1. Ga6TeSe2S3, two-dimensional crystal: r²SCAN (remark: doubtful) ionization potential 6.3 eV
2. WSSe, sheet: PBEsol (remark: without LO-TO splitting) highest zone-center phonon 419 cm-1
3. CoPtGe2 [P21]: MACE-MPA-0 (machine-learned potential) (remark: doubtful: it relaxed to a cell whose proportions differ from the given one's by over 8%) volume 15 Å³/atom
4. PbMgSSe [P4/mmm, no. 123]: PET-OMat-S (machine-learned potential) shear modulus (Hill average) 31.79 GPa, Young's modulus (Hill average) 79.66 GPa, elastic constant C11 98.53 GPa, elastic constant C12 51.64 GPa, elastic constant C13 16.49 GPa, elastic constant C33 118.2 GPa
5. NbAlN2 [P-3m1, no. 164]: PBEsol density of states within about 0.2 eV of the Fermi level 0.261 states/eV per atom
6. W2GeSiO8 [Pmmm, no. 47]: PET-OMAD-S (machine-learned potential) shear modulus (Hill average) 131.8 GPa, Young's modulus (Hill average) 334.5 GPa, Poisson's ratio (Hill average) 0.269, longitudinal speed of sound in a polycrystal 7.137 km/s, transverse speed of sound in a polycrystal 4.012 km/s, elastic Debye temperature 615.3 K
7. CaMnF4 [I4/mcm, no. 140], under biaxial strain of +2.4% in the (001) plane, other dimensions fixed: PBE magnetic moment 0.8 μB/atom
8. NaBaZrBiO6 [F-43m, no. 216], in the unit cell of NaBaZrNbO6: optB88-vdW calculated band gap 1.4 eV
9. CaYScTe2Se2 [P2/m, no. 10]: optB88-vdW volume 30 Å³/atom
10. InGa3N4 [Pm-3m, no. 221]: PBE shear modulus (Hill average) 115.9 GPa, Young's modulus (Hill average) 287.9 GPa, elastic constant C11 278.4 GPa, elastic constant C12 139.6 GPa, elastic constant C44 163.5 GPa, Poisson's ratio (Hill average) 0.242
11. Ba2ZrTaO6 [P4/mmm, no. 123]: MACE-MPA-0 (machine-learned potential) shear modulus (Hill average) 77.25 GPa, Young's modulus (Hill average) 198.2 GPa, elastic constant C11 283.5 GPa, elastic constant C12 88.47 GPa, elastic constant C13 87.05 GPa, elastic constant C33 278.9 GPa
12. SnSiC2 [P-4m2, no. 115], in the unit cell of GeSiC2: PBE hole mass (harmonic mean over directions) 0.421 m_e
13. YIn4N5 [R-3m, no. 166]: PET-MAD-S 1.6 (machine-learned potential) bulk modulus 179 GPa
14. ScGe2SbS5, two-dimensional crystal, +2% uniaxial strain along the shortest lattice vector: LDA (remark: doubtful) ionization potential 6.7 eV
15. Si6Ge3CSn2 [P1, no. 1], (010)-plane biaxial strain: +1%: PET-MAD-S 1.6 (machine-learned potential) energy relative to the unstrained cell 2.193 meV/atom, mean in-plane stress, positive in tension 1.653 GPa
16. Zr2Ta5C7 [C2/m, no. 12], under uniaxial strain of -0.8% in the [001] direction: PBEsol lattice constant a 10.57 Å, lattice constant b 3.186 Å, lattice constant c 9.460 Å, density 12.27 g/cm³, mean distance to the nearest neighbour 2.219 Å, shortest distance from Zr to its first shell of neighbours 2.251 Å
17. SnSiTe [P4/nmm], +2.4% biaxial strain in the (001) plane: r²SCAN+rVV10 strain normal to the (001) plane -2.114 %
18. NbTi3O8 [C222, no. 21]: LDA (remark: doubtful) density of states within about 0.4 eV of the Fermi level 0.358 states/eV per atom
19. Ta2WMo2C5 [P3m1]: PBEsol lattice constant a 2.941 Å, lattice constant c 14.18 Å, density 12.46 g/cm³, mean distance to the nearest neighbour 2.192 Å, shortest distance from C to its first shell of neighbours 2.165 Å, longest distance from C to its first shell of neighbours 2.272 Å
20. MnRu6Al [P4/mmm, no. 123], in the unit cell of MnNi6Al: revPBE density of states within about 0.2 eV of the Fermi level 1.021 states/eV per atom, spin polarisation near the Fermi level 2.92 %, largest spin moment on one atom 1.040 μB
21. alpha-V2O5 [Pmmn], at 1 GPa: HSE03 calculated smallest direct gap 3.273 eV [experimental value: V2O5 (Pmmn) at ambient pressure: smallest direct gap = 2.3 eV (powder, diffuse reflectance)]
22. ZnO [F-43m, no. 216]: r²SCAN+rVV10 volume 12 Å³/atom [experimental value: ZnO (P63mc): volume = 11.90 Å³/atom (298 K, diffraction)]
23. Fe4STe3 [P4mm, no. 99]: r²SCAN (remark: doubtful: it includes the strain energy of another functional's geometry) formation energy 0.0 eV/atom
24. PdCuSn8 [C222], -2.4% uniaxial strain along [100]: PBE (remark: doubtful) energy relative to the unstrained cell 1.907 meV/atom
25. WMo4As3P2 [Cm], +2% biaxial strain in the (010) plane, other dimensions held: SevenNet-0 (machine-learned potential) energy relative to the unstrained cell 14.20 meV/atom, mean in-plane stress, positive in tension 6.936 GPa
26. In5P4Sb [I-4m2, no. 119]: revPBE+D3(BJ) calculated smallest direct gap 0.274 eV
27. HfNbRu2Mo4 [P4/mmm, no. 123]: PBEsol formation energy 0.1 eV/atom
28. Si [Pm-3m]: WC density of states within about 0.2 eV of the Fermi level 0.428 states/eV per atom
29. Hf3ZrO8 [Amm2, no. 38]: optB86b-vdW calculated band gap 4.4 eV
30. InGaAlP3 [P3m1, no. 156], shear strain of +3% between the [0001] and [11-20] directions: PBEsol calculated band gap 1.1 eV
31. GeSi3 [R3m], +2% biaxial strain in the (0001) plane, other dimensions held: PBE lowest optical phonon at the zone centre (negative if imaginary) 96.46 cm⁻¹
32. Ti2NbCN2 [P3m1, no. 156]: PBEsol volume 10 Å³/atom